Benchmark for Se2O5 (P21/c)

Formation energy. Experiment gives -415.33 kJ/mol, or -0.61494 eV/atom (formation enthalpy, 298 K) and -97.6 kcal/mol, or -0.605 eV/atom (formation enthalpy, 298 K). Calculations give -0.575 eV/atom with r²SCAN+rVV10, -0.489 eV/atom with HSE06+D3 and -0.566 eV/atom with r²SCAN+D4.

Volume. Experiment gives 15.85 Å³/atom (diffraction). Calculations give 15.17 Å³/atom with HSE06+D3, 15.36 Å³/atom with r²SCAN+D4 and 15.16 Å³/atom with r²SCAN+rVV10.